zinc-blende magnesium telluride by HSE06 => theoretical band gap E_g 3.27 eV; vs experimental value: band gap 3.6 eV
Ruddlesden-Popper distrontium titanate by DD-r²SCANH => theoretical band gap E_g 4.30 eV; vs experimental value: band gap 3.33 eV (Ruddlesden-Popper n=1 layered perovskite, tetragonal, powder, UV-Vis diffuse reflectance)
Al4GaInP6 (P3m1), -3% biaxial strain in the (0001) plane by r2SCAN => theoretical band gap E_g 0.99 eV
ZnCuPtTa (F-43m) by optB88-vdW => theoretical band gap E_g 0.00 eV
NbW (P42/mmc) by HSE06 => theoretical band gap E_g 0.00 eV
Tl2MgCaBr6 (R-3) by evGW@r²SCAN => theoretical band gap E_g 6.24 eV
GaIn2AsSb2 (P-4m2) by HISS => theoretical band gap E_g 0.60 eV
Pd4NbMo (Pmmm) by HSE06 => theoretical band gap E_g 0.00 eV
SnCd4Se5 (I4/mmm) by WC+SOC => theoretical band gap E_g 0.00 eV
AlPdZrMg (F-43m) by HSE06 => theoretical band gap E_g 0.00 eV
In2Mg2BrCl5 (I4/mmm) by r2SCAN => theoretical band gap E_g 3.56 eV
SnB2TiO6 (R-3), -0.8% biaxial strain in the (11-20) plane by HISS => theoretical band gap E_g 3.56 eV
Sr2LaCu (P4mm), on the lattice of Ca2LaCu by LDA => theoretical band gap E_g 0.00 eV
Sn4Ni (I4/mmm), +2.4% biaxial strain in the (001) plane by SCAN => theoretical band gap E_g 0.00 eV
CdSc2 (Cmcm), on the lattice of Sc2Zn by HSE06 => theoretical band gap E_g 0.00 eV
InGaSSe (P63mc) by sX-LDA => theoretical band gap E_g 1.12 eV